Simulation summary

DFT-PBEsol gives a (11-20)-oriented film of Ta2CS (≈8-Å-thick layer with the outermost C substituted by N, indices in the ordered crystal's lattice basis) a computed band gap of 0.00 eV.
DFT-PBEsol predicts that a v(Cs)^{0} center (next to 2 Br, 4 Cl, 4 Cs, 2 I and 2 Rb) in orthorhombic Cs3Rb3Cl3IBr2 (Cmm2) (supercell of 36 atoms) has a mean radial shift ⟨Δr⟩ of the defect's first neighbours (negative if inward) of -0.029 Å and a largest displacement of a host atom of 0.557 Å.
DFT-PBE predicts that monoclinic Ca2HfZrTe6 (P2_1/c) has a formation energy referenced to the Pnma phases of CaHfTe3 and CaZrTe3 of -0.320 meV atom⁻¹.
DFT (LDA) gives a 2D sheet of tetragonal AuSbS2 (P4mm) (2 ML) an electronic density of states near the Fermi level (within about 0.2 eV) of 0.280 states/eV per atom.
PET-MAD-S 1.6+D3(BJ) (machine-learned potential) predicts that monoclinic Hf4PtS8Se2 (Cm) has a Voigt–Reuss–Hill shear modulus of 21.55 GPa, an E_VRH of 53.27 GPa and a Poisson's ratio ν_H in the Hill approximation of 0.236.
r2SCAN+rVV10 predicts that the (010) surface of Ga2Al2P3As (Cm) (7.9 Å film) has an electron affinity χ of 4.19 eV.
DFT-PBE predicts that orthorhombic K2AgP (Cmcm) has a volume per atom of 29.1 A^3/atom. In experiments on it, the volume is 28.14 Å³/atom (diffraction).
PBE+D3(BJ) predicts that a sheet of In4Se3S (C2/m) (2 layers) has an electron affinity χ of 4.63 eV.
DFT (LDA) predicts that a 2D sheet of orthorhombic CrSBr (Pmmn) (thickness 1 layer) has a largest on-site spin moment of 3.202 μB.
DFT-PBE predicts that the orthorhombic SnS(010) surface (Pnma) (t_film = 4.0 Å) (remark: doubtful: it includes the strain energy of another functional's geometry) has a surface energy of 0.22 J/m^2.
DFT-r2SCAN predicts that tetragonal SiC (I4/mmm) ((001) biaxial strain, ε_∥ = +2%) (remark: doubtful) has an electronic density of states near the Fermi level (within about 0.4 eV) of 0.110 states/eV per atom.
PET-OMat-S (machine-learned potential) predicts that hexagonal ordered Hf0.5Zr0.5N (P-6m2) has a K_0 of 237 GPa.
rVV10 gives Ge2SnN4 (R3m) (remark: doubtful) a hole effective mass (harmonic mean over directions) of 0.889 mₑ.
DFT (LDA) predicts that tetragonal Ni3S4 (I4_1/amd) has an electronic density of states near the Fermi level (within about 0.4 eV) of 0.587 states/eV per atom.
SevenNet-l3i5 (machine-learned potential) gives a neutral Cl vacancy in LaTeCl (Pnma) (24-atom cell, from the pure elements) a formation energy of 2.79 eV.
r2SCAN+D3(BJ) gives Pt4Te5S3 (P3m1) a formation energy from the elements of -0.41 eV atom⁻¹.
HSE06@PBE gives the trigonal NaLi2H3(10-10) surface (P-3m1) (t_film = 7.9 Å) a computed band gap of 3.01 eV.
HSE06@PBE predicts that the (11-20) surface of In2AlSb3 (P3m1) (6.8 Å film) has an electron affinity χ of 4.41 eV.
r2SCAN+D3(BJ) gives trigonal SnPt3S2Se6 (P3m1) an electronic density of states near the Fermi level (within about 0.4 eV) of 0.116 states/eV per atom.
DFT-PBEsol gives a Sc(Sn) center in cubic SnOS (P2_13) (1 of 8 replaced) a substitutional energy of -3.55 eV.
rev-vdW-DF2 predicts that the (10-10) surface of wurtzite CuI (P63mc) (14.5 Å film) has an ionization potential of 4.80 eV. As measured, CuI (F-43m) has an ionisation energy of 6 eV (photoemission threshold).
DFT-HSE06 predicts that the trigonal Te(0001) surface (P3_221) (t_film = 13.9 Å) has a computed band gap of 0.00 eV. When bulk Te (hexagonal, P3121) is measured, the band gap is 0.33 eV.
MACE-MPA-0 (machine-learned potential) gives KH2OBrCl2 (Pc) (remark: doubtful) a formation energy from the elements of -1.20 eV atom⁻¹.
GFN1-xTB (tight binding) predicts that orthorhombic ordered Ga0.75Al0.25N (Pmc2_1) has a volume per atom of 12.8 A^3/atom.